KNaTe (space group No. 189) by r2SCAN+D4 → volume 33.7 Å^3/atom; vs experimental value: KNaTe (Pnma): volume 33.78 Å³/atom (diffraction)
BaCuSn3 (space group No. 107) by MACE-MPA-0 (machine-learned potential) → volume 27.5 Å^3/atom
ZrGe (space group Pnma) by HSE06 → volume 18.6 Å^3/atom
CrRu2Sn (space group R-3m) by PBEsol → volume 14.5 Å^3/atom
CdAg (space group No. 129) by r²SCAN → volume 19.0 Å^3/atom; vs experimental value: CdAg (Pm-3m): volume 18.46 Å³/atom (diffraction)
Ba2AuO2I (space group No. 166) by optPBE-vdW → volume 29.3 Å^3/atom
B1 silver chloride, -1.6% uniaxial strain along [111] by GFN1-xTB (tight binding) → volume 21.7 Å^3/atom; vs experimental value: unstrained AgCl (Fm-3m): volume 21.33 Å³/atom (diffraction)
ruthenium disulfide (space group No. 136) by GAM → volume 17.7 Å^3/atom; vs experimental value: RuS2 (Pa-3): volume 14.72 Å³/atom (diffraction)
Ga4SnSb2Te (space group I-42m), at 4 GPa by Hartree-Fock → volume 29.0 Å^3/atom
Ca2Ir2Ag (space group Immm) by PBEsol → volume 20.8 Å^3/atom
TiPtCuIn (space group F-43m) by r²SCAN → volume 15.8 Å^3/atom
tantalum pentoxide (space group No. 59), +0.8% biaxial strain in the (100) plane by r²SCAN → volume 13.9 Å^3/atom; vs experimental value: unstrained Ta2O5 (Pmmm): volume 12.73 Å³/atom (diffraction)